Calculations on As$_2$CuIn$_3$S$_2$ [P$\bar{4}$m2] with r2SCAN yield an energy of formation of -0.49 eV/atom. Calculations on AlIn$_2$N$_4$Sc [I$\bar{4}$] with PBEsol yield an energy of formation of -0.79 eV/atom. With MS-B86bl, we obtain for AuMgSr$_2$ [R3m] an energy of formation of -0.41 eV/atom. Calculations on Cu$_3$RbSeTe [P3m1] with WC yield an energy of formation of -0.14 eV/atom. Calculations on WGe2 [P6222] with PBEsol yield an energy of formation of 0.05 eV/atom. Calculations on SnGe5C2 [Cmm2] with LAK (remark: doubtful: it includes the strain energy of another functional's geometry) yield an energy of formation of 0.65 eV/atom. Calculations on In2AuBi3 [Cm] with HSE06 yield an energy of formation of 0.03 eV/atom. Calculations on Ag$_3$NaSe$_4$Zr [P$\bar{4}$3m] with PET-OMat-S+D3(BJ) (machine-learned potential) yield an energy of formation of -0.64 eV/atom. Calculations on MgSc2SiO6 [I4/m] with PBEsol yield an energy of formation of -3.05 eV/atom. With SCAN+rVV10, we obtain for Rh$_3$TiZr$_2$ [P4/mmm] (remark: doubtful: it includes the strain energy of another functional's geometry) an energy of formation of -0.89 eV/atom. Calculations on dicopper tin trisulfide [Cmc2$_1$] with MS0 yield an energy of formation of -0.29 eV/atom. Experimentally, Cu2SnS3 (Cc) has a formation enthalpy of -263.8 kJ/mol (powder, measured enthalpy of 2CuS + SnS reaction). Calculations on K2TaRuO6 [Fm-3m] with PBEsol (remark: doubtful) yield an energy of formation of -1.99 eV/atom. Calculations on Al$_3$Hf$_2$W [R$\bar{3}$m] with LDA yield an energy of formation of -0.35 eV/atom. Calculations on Ga$_5$InSe$_3$Te$_3$ [Cm] with LDA (remark: doubtful: it includes the strain energy of another functional's geometry) yield an energy of formation of -0.40 eV/atom. Calculations on RbSe$_2$Ta [P$\bar{6}$m2] with r2SCAN yield an energy of formation of -1.02 eV/atom. Calculations on CuHf$_2$Zn [P4/mmm] with optB88-vdW (remark: doubtful: it includes the strain energy of another functional's geometry) yield an energy of formation of -0.12 eV/atom. With r2SCAN+rVV10, we obtain for Ca$_8$CoPt [Fm$\bar{3}$m] an energy of formation of -0.09 eV/atom. Calculations on Ca$_2$CuZn$_3$ [R$\bar{3}$m] with MACE-MPA-0 (machine-learned potential) yield an energy of formation of -0.23 eV/atom. Calculations on Ge$_3$LaPt [I4mm] with r2SCAN+SOC yield an energy of formation of -0.79 eV/atom. Calculations on tetragonal silicon(IV) sulfide [I$\bar{4}$2d] with PBEsol+D3(BJ) yield an energy of formation of -0.77 eV/atom. As measured, SiS2 (Ibam) has a formation enthalpy of -250.6 kJ/mol (298 K). With PET-MAD-S 1.6 (machine-learned potential), we obtain for Ga$_4$InP$_2$Sb$_3$ [R3m] an energy of formation of -0.28 eV/atom. Calculations on InIr$_2$Y$_2$ [Immm] with SCAN (remark: doubtful: it includes the strain energy of another functional's geometry) yield an energy of formation of -0.92 eV/atom. Calculations on monoclinic GaPS2Se2 [C2] with r2SCAN+D3(BJ) yield an energy of formation of -0.47 eV/atom. With OFR2, we obtain for monoclinic Cu4Ge2SeSTe4 [Cm] (remark: doubtful: it includes the strain energy of another functional's geometry) an energy of formation of -0.14 eV/atom.